We ran r2SCAN+SOC on the point defect Zn_Al (site 2 of 2) in Al3C3Hf4Nb2 (C2/c) (1/6 substitution) (remark: doubtful: it includes the strain energy of another functional's geometry) and found that its substitution energy is 0.58 eV. We ran DFT (LDA) on the (100) facet of Cu3SbTe4 (I-42m) (thickness t = 12.1 Å) (remark: doubtful: the average over energy may be far from the value at the Fermi level itself, and can even change the other way) and found that its density of states within about 0.2 eV of the Fermi level is 0.425 states/eV per atom. When the (001) facet of BiCuO3 (P21/c) (thickness t = 8.4 Å) is calculated with DFT-HSE06, the electron affinity is 4.42 eV. When L12 CrPt3 (Pm-3m) is calculated with EV93, the density of states within about 0.4 eV of the Fermi level is 1.131 states/eV per atom, the spin polarisation near the Fermi level is 56.61 % and the largest spin moment on one atom is 2.834 μB. In the lab, it shows an ordered moment of 2.88 μB (for Cr, polarized neutron diffraction). When the point defect Si_C (site 1 of 3) in C3Hf5N3Ti (P3m1) (1/9 substitution) is calculated with DFT-PBEsol, the density of states within about 0.4 eV of the Fermi level is 0.263 states/eV per atom. We ran HSEsol on the (100) facet of OZn (Pbca) (thickness t = 8.2 Å) and found that its ionization energy is 6.54 eV. Measurements on OZn (P63mc) find an ionisation energy of 7.7 eV (hole-blocking layer, quoted as HOMO level). When a 2D sheet of Cl2NbSe2 (P-1) (layer number N = 1) is calculated with r2SCAN+D3(BJ), the electron affinity is 4.12 eV. We ran DFT-r2SCAN on the neutral point defect V_Al (8-fold site) in Al3NbNi2 (P4/mmm) (24 atoms/cell) and found that its mean outward shift of the defect site's first shell of neighbours is -0.018 Å and its largest shift of a host atom is 0.046 Å. When the (11-20) facet of AuBiNiSn (P3m1) (thickness t = 6.3 Å) is calculated with DFT-HSE06, the calculated band gap is 0.00 eV. We ran SevenNet-l3i5 (machine-learned potential) on the neutral point defect V_Sn (2-fold site) in Bi2PdSn6 (P31m) (27-atom host supercell, chemical potentials taken from the elemental phases) and found that its defect formation energy is 0.45 eV. When the (001) facet of La2Ni3Si2 (C2/m) (thickness t = 5.9 Å) is calculated with HSE12, the density of states within about 0.2 eV of the Fermi level is 0.310 states/eV per atom. We ran PET-OMat-S (machine-learned potential) on Pb substituting for Si (next to 2 Ge and 2 Si) in Si2GeSn (I212121) (1 in 16) and found that its substitution energy is 0.67 eV. When the neutral point defect Zn_i in Ca3Zn (Cmcm) (24-atom simulation cell, Ca-rich chemical potentials) is calculated with DFT-PBEsol (remark: doubtful), the defect formation energy is 0.50 eV. We ran DFT-HSE06 on the (10-10) facet of Cu4InMn (P63mc) (thickness t = 12.7 Å) (remark: doubtful: it includes the strain energy of another functional's geometry) and found that its surface energy is 1.31 J/m2. We ran DFT-PBEsol on the (110) facet of IrNb2Pd (P4/mmm) (thickness t = 4.0 Å) and found that its work function is 4.32 eV. When the (110) surface of Fe3Co2Ni3 (P4mm) (6.9 Å film) is calculated with DFT-PBEsol, the density of states within about 0.2 eV of the Fermi level is 1.105 states/eV per atom, the spin polarisation near the Fermi level is -65.76 % and the largest spin moment on one atom is 2.965 μB. We ran DFT-r2SCAN on the point defect Fe_Rh in AlPdRhZn (P4mm) (1/8 substitution) and found that its lattice constant a is 3.007 Å, its lattice constant c is 5.969 Å, its mean distance from the doped site to its 14 nearest neighbours is 2.724 Å and its change in volume per atom is -0.767 %. When the (11-20) facet of MgPbSe3Sn (P3m1) (thickness t = 4.1 Å) is calculated with GW (G0W0 from r2SCAN), the calculated band gap is 3.54 eV. When MgZnHg4Se6 (Cm) is calculated with DFT-PBEsol, the transverse speed of sound in a polycrystal is 1.510 km/s and the elastic Debye temperature is 168.1 K. We ran DFT-PBEsol on the (010) facet of Co3FePd3 (Imm2) (thickness t = 3.5 Å) and found that its net moment is 1.42 μB/atom. When the neutral point defect V_Ni in hexagonal AgNiO2 (P63/mmc) (32 atoms/cell) is calculated with DFT-HSE06 (remark: doubtful: the cells may differ in a second way, such as a distortion that only some of them made, so their differences needn't come from the stated change), the largest spin moment on one atom is 1.294 μB. When a neutral F interstitial in SnPt3Se8 (C2/m) (24-atom cell) is calculated with DFT-HSE06, the calculated widest gap near the Fermi level is 0.451 eV and the calculated gap between filled and empty levels is 0.000 eV. We ran DFT-PBEsol on a (11-20)-oriented film of Al5Co2NiRu2 (roughly 8 angstroms thick, using the ordered phase's crystallographic axes, outermost aluminum atoms replaced by copper) and found that its density of states within about 0.2 eV of the Fermi level is 1.052 states/eV per atom, its spin polarisation near the Fermi level is -25.16 % and its largest spin moment on one atom is 1.386 μB. We ran MACE-MPA-0 (machine-learned potential) on CaHfO8Sr5 (Immm) and found that its shear modulus (Hill average) is 55.12 GPa, its Young's modulus (Hill average) is 135.8 GPa, its highest zone-centre vibration of the computed cell is 552.7 cm⁻¹, its energy of mixing from Sr6HfO8 and Ca6HfO8 in the Fm-3m structure is 12.73 meV/atom, its Poisson's ratio (Hill average) is 0.232 and its longitudinal speed of sound in a polycrystal is 5.595 km/s.